Task: estimate the EV93 result for the (101) surface of IrO2 in P42/mnm (7.7 Å film).
Answer: D(E) averaged from about 0.2 eV below to about 0.2 eV above E_F 0.565 states/eV per atom

Q: What does r2SCAN give for the (110) facet of monoclinic OsSc4Cl4 in C2/c, No. 15 (slab thickness = 15.9 Å)?
A: The VBM depth below vacuum is 3.54 eV.

Q: What does r2SCAN give for the (010) facet of monoclinic Ga2RuMg in P2_1/c, No. 14 (slab thickness = 11.1 Å)?
A: The mean nearest-neighbour (NN) spacing is 2.539 angstrom, the z_max − z_min of the slab's atomic positions is 10.88 angstrom and the min. internuclear distance is 2.404 angstrom.

Task: estimate the HSE06 result for substitutional indium on the mercury site in tetragonal HgCuAgSiSe4 in I-4, No. 82 (1 of 4 replaced) (remark: doubtful: it includes the strain energy of another functional's geometry).
Answer: substitutional energy 0.10 eV

Task: estimate the r2SCAN result for the (100) facet of orthorhombic MoHfN2 in Pnma, No. 62 (slab thickness = 5.4 Å).
Answer: mean nearest-neighbour (NN) spacing 1.985 angstrom, z_max − z_min of the slab's atomic positions 4.672 angstrom and min. internuclear distance 1.825 angstrom

Task: estimate the HSE06 result for a neutral tellurium vacancy defect (site 2 of 2) in monoclinic Y6Si2PTe3 in C2/m, No. 12 (36-atom simulation cell).
Answer: D(E) averaged from about 0.4 eV below to about 0.4 eV above E_F 0.252 states/eV per atom

Task: estimate the HISS result for the (010) facet of monoclinic NiNbZrP in P2_1/m, No. 11 (slab thickness = 5.3 Å) (remark: doubtful: it includes the strain energy of another functional's geometry).
Answer: surface energy per unit area 2.50 J m⁻²

Q: What does HSE06 give for the (100) facet of tetragonal NiPdLaGe2 in P4/nmm, No. 129 (slab thickness = 8.4 Å)?
A: The theoretical E_gap is 0.00 eV.

Task: estimate the PBEsol result for trigonal Ga3AuSc2 in P3m1, No. 156.
Answer: lowest q = 0 optical phonon frequency ν_opt (minus sign if imaginary) 96.13 cm-1

Task: estimate the HSE12s result for a neutral palladium vacancy defect (5-fold site) in tetragonal Sn4InPd3La2 in P-4m2, No. 115 (30-atom simulation cell).
Answer: D(E) averaged from about 0.4 eV below to about 0.4 eV above E_F 0.371 states/eV per atom

Q: What does PBEsol give for substitutional bromine on the oxygen site (1-fold site) in α-V2O5 in Pmmn, No. 59 (1 of 20 replaced)?
A: The substitutional energy is 1.99 eV.

Q: What does r2SCAN give for Nb substituting for W in Zr3WN6 in Cmc21 (1 in 4)?
A: The lattice constant a is 8.617 angstrom, the unit-cell parameter b is 10.89 angstrom, the unit-cell edge length c is 5.322 angstrom, the average distance from the dopant site to its 4 nearest neighbors is 1.932 angstrom and the change in average atomic volume is -0.122 %.

Task: estimate the r2SCAN result for the (100) facet of monoclinic GeSi2 in P2_1/m, No. 11 (H-terminated 11.0 Å slab).
Answer: VBM depth below vacuum 5.01 eV

Task: estimate the HSE06 result for orthorhombic IrY4Te3 in Cmmm, No. 65.
Answer: D(E) averaged from about 0.4 eV below to about 0.4 eV above E_F 0.495 states/eV per atom

Task: estimate the r2SCAN result for a thin film exposing the (100) face of Ga2ZnV (thickness: approx. 9 Å) (remark: doubtful).
Answer: work function 4.51 eV

Q: What does r2SCAN give for the (11-20) facet of rhombohedral In4Ag2RhBa in R-3m, No. 166 (slab thickness = 11.5 Å)?
A: The mean nearest-neighbour (NN) spacing is 2.864 angstrom, the z_max − z_min of the slab's atomic positions is 10.04 angstrom and the min. internuclear distance is 2.673 angstrom.

Task: estimate the r²SCAN+SOC result for a neutral gallium vacancy defect in tetragonal GaAuPt6 in P4/mmm, No. 123 (32-atom simulation cell).
Answer: D(E) averaged from about 0.4 eV below to about 0.4 eV above E_F 0.847 states/eV per atom

Task: estimate the AM05 result for substitutional lead on the manganese site in full-Heusler SnCo2Mn (1 of 8 replaced).
Answer: D(E) averaged from about 0.4 eV below to about 0.4 eV above E_F 0.493 states/eV per atom, electron spin polarization in an energy window around E_F 25.56 %, net spin magnetic moment per cell 37.17 μ_B and largest atomic spin magnetic moment 3.199 μ_B

Task: estimate the HSE06 result for the (001) surface of YbNiGa in Pnma (7.3 Å film) (remark: doubtful: it includes the strain energy of another functional's geometry).
Answer: surface energy per unit area 1.08 J m⁻²

Q: What does PBEsol give for the (110) facet of tetragonal ordered Hf1.5Zr0.5Pd in P4mm, No. 99 (slab thickness = 6.9 Å)?
A: The work function is 3.91 eV.

Q: What does PBEsol give for tetragonal BaHCl in P4/nmm, No. 129?
A: The lattice constant a is 4.341 angstrom, the unit-cell edge length c is 7.067 angstrom, the density ρ is 4.334 g/cm³, the mean nearest-neighbour (NN) spacing is 2.807 angstrom and the mean separation ⟨d⟩ between barium and its 4 closest neighbors is 2.622 angstrom.
In the lab, it shows a = 4.394 Å (powder, Guinier X-ray diffraction) and a density of 4.15 g/cm³ (PbFCl type).

Q: What does r2SCAN give for Zn substituting for Pt (site 2 of 2) in Pt3Si in Pnma (1 in 24)?
A: The D(E) averaged from about 0.4 eV below to about 0.4 eV above E_F is 0.312 states/eV per atom.

Q: What does rev-vdW-DF2 give for substitutional arsenic on the germanium site (next to 1 Si and 3 Sn) in rhombohedral Sn7Ge2Si5 in R3m, No. 160 (1 of 6 replaced) (remark: doubtful: it includes the strain energy of another functional's geometry)?
A: The substitutional energy is 0.35 eV.

Task: estimate the r²SCAN+D3(BJ)-ATM result for Ge substituting for Si (site 5 of 5) in 15R-SiC in R3m (1 in 35) (remark: doubtful: the cell isn't fully relaxed).
Answer: substitutional energy 1.39 eV

Task: estimate the DD-r²SCANH result for Y substituting for Lu in Lu2MoO6 in I-42m (1 in 8).
Answer: theoretical max. energy gap near E_F 6.069 eV and theoretical energy gap between occupied and unoccupied states 6.069 eV

Q: What does revTPSS give for cubic Mg6SiCTe2 in Fm-3m, No. 225?
A: The directionally averaged hole effective mass (harmonic mean) is 0.244 m0.

Task: estimate the r2SCAN result for neutral interstitial silicon in monoclinic Ag2Y3Si4 in C2/m, No. 12 (27-atom simulation cell).
Answer: D(E) averaged from about 0.4 eV below to about 0.4 eV above E_F 0.307 states/eV per atom

Task: estimate the HSE06 result for monoclinic Pd5Co5Fe2 in C2/m, No. 12 (remark: doubtful: the cells may be in different spin or electronic states, so their differences needn't come from the stated change).
Answer: magnetic moment 1.55 μB/atom

Task: estimate the r2SCAN result for trigonal Al7In4GeAs10Sb2 in P3m1, No. 156 (middle one of the dopant pairs).
Answer: theoretical energy gap between occupied and unoccupied states 0.000 eV

Task: estimate the LDA result for a neutral boron interstitial defect in tetragonal GaAg3Te4 in I-42m, No. 121 (32-atom cell, chemical potentials of the pure elements) (remark: doubtful: it includes the strain energy of another functional's geometry).
Answer: formation energy 1.73 eV

Q: What does PBEsol give for substitutional gallium on the aluminum site in B2 AlPd (1 of 16 replaced)?
A: The D(E) averaged from about 0.4 eV below to about 0.4 eV above E_F is 0.338 states/eV per atom.

Q: What does WC give for a neutral gallium-on-arsenic antisite in tetragonal Ga4NP2As in P-4m2, No. 115 (32-atom simulation cell) (remark: doubtful: the moment doesn't fit the electron count, so bands are partly filled on this k-mesh)?
A: The theoretical energy gap between occupied and unoccupied states is 0.000 eV.